Calculated properties

AgInSe2 (P42/m), -1% uniaxial strain along [100] by PET-MAD-S 1.6 (machine-learned potential) => volume 33.2 Å³/atom [experiment: unstrained AgInSe2 (I-42d): volume 27.27 Å³/atom (diffraction)]
YCa3NP2 (Immm), cell parameters taken from Ca3LaNP2 by r2SCAN => hole mass (harmonic mean over directions) 0.291 m_e
HfAg2Cs2S4 (C222) by HSE06 => theoretical smallest direct gap 3.640 eV, hole mass (harmonic mean over directions) 0.860 m_e
actinium oxide (P-3m1), ε_biax = -1% in the (0001) plane by r2SCAN => theoretical smallest direct gap 4.330 eV